S-MgCuAl2 | DFT (r2SCAN) | cell volume per atom: 16.2 Å³ per atom; vs lab value: volume = 16.55 Å³/atom (diffraction)
SrSiN2 in P21/c, #14 | DFT (r2SCAN) | D_calc: 4.33 g/cm^3 | energy above the lowest-energy combination of other phases: -90 meV/atom | crystal binding energy relative to isolated atoms: 5.40 eV/atom
CH3NH3SnBr3 in Pm, #6 | hybrid DFT (HSE06) | calculated minimum direct energy gap: 1.27 eV
Li2HgS2 in P-4m2 | r2SCAN+rVV10 | D_calc: 4.78 g/cm^3 | crystal binding energy relative to isolated atoms: 2.94 eV/atom
orthorhombic BIBO | hybrid DFT (HSE06) | cell volume per atom: 8.8 Å³ per atom; vs lab value: BiB3O6 (C2): volume = 11.13 Å³/atom (diffraction)
WOBr4 in I4 | the Bethe-Salpeter equation (on r2SCAN's bands) | total oscillator strength per unit volume of the lowest-energy bright exciton: 1.92 per nm³ | singlet–triplet exchange splitting of the lowest exciton: 663.1 meV | polarization-maximized oscillator strength of the lowest bright excitonic transition: 2.9 per nm³ | lowest singlet exciton binding energy from the Bethe–Salpeter equation: 0.452 eV | energy offset ΔE of the lowest optically bright exciton from the lowest singlet state: 38 meV
ThMgH6 (thorium magnesium hydride) in R-3m, #166 | hybrid DFT (HSE06) | calculated minimum direct energy gap: 3.63 eV
Na3SrW4O7N5 in P1 | DFT (r2SCAN) | static dielectric constant ε_0: 55.6